As measured, Ge (Fd-3m) has a microindentation hardness of 800 kgf/mm², or 7.85 GPa (single crystal), a longitudinal speed of sound of 5400 m/s and a transverse speed of sound of 3.1 km/s (293 K). As measured, Ge (cubic, Fd-3m) has a Poisson's ratio of 0.278. As measured, Ge (diamond, Fd-3m) has a Debye temperature of 370 K. PET-OMAD-S (machine-learned potential) predicts that hexagonal-diamond Ge has a single-crystal elastic constant C44 of 37.02 GPa, a VRH Poisson's ratio of 0.218, an empirically estimated Vickers hardness of 6.322 GPa, a polycrystalline P-wave velocity of 4.683 km/s, a transverse elastic wave velocity in the polycrystal of 2.811 km/s and a Debye temperature derived from elastic moduli of 326.7 K.
r2SCAN+rVV10 gives Pt a density of states N(E) averaged over approximately EF ± 0.4 eV of 1.452 states/eV per atom.
DFT-PBEsol predicts that rhombohedral perovskite LaAlO3 (pressure: 12 GPa) (remark: without LO-TO splitting) has a top zone-centre optical mode of 823 cm⁻¹.
rVV10 predicts that N2 Ta1 V1 (P-6m2) has a formation energy from the elements of -1.16 eV per atom.
When SrO (Fm-3m) is measured, the electron mass is 0.77 m_e (polaron, Hall mobility). GLLB-SC gives rock salt SrO an effective mass of electrons of 0.58 m₀.
Experimentally, CsI (Pm-3m) has a volume of 47.62 Å³/atom (diffraction). DFT-PBEsol predicts that CsCl-type CsI (Pm-3m) has a volume per atom of 46.0 A^3/atom.
As measured, SrF2 (Fm-3m) has a bulk modulus of 70.6 GPa (260 K, from single-crystal elastic constants). DFT (LDA) predicts that cubic SrF2 has a B0 of 85 GPa.
DFT-PBEsol gives Ag3Rh (Pm-3m) a density of states N(E) averaged over approximately EF ± 0.4 eV of 0.740 states/eV per atom, a maximum phonon frequency at Γ (simulation cell) of 202.8 cm⁻¹ and a mixing enthalpy (reference states: Rh and Ag, both in space group Fm-3m) of 237.5 meV atom⁻¹.
In the lab, As1 Ga1 (F-43m) shows a band gap of 1.42 eV (300 K). DFT-PBE gives As1 Ga1 a calculated bandgap energy of 0.48 eV.
DFT (r2SCAN) predicts that Li2 N2 Si1 (I4/mmm) has a volume per atom of 13.7 A^3/atom.
Experiment gives unstrained Se1 Zn1 (cubic, F-43m) a band gap of 2.8 eV. DFT-PBEsol predicts that Se1 Zn1 (uniaxial strain ε = -1% along [111]) has a calculated bandgap energy of 1.21 eV.
As measured, unstrained Au1 Cs1 (Pm-3m) has a volume of 38.71 Å³/atom (diffraction). AM05 predicts that Au1 Cs1 (Pm-3m) (+0.8% biaxial strain parallel to (110)) has a volume per atom of 37.4 A^3/atom.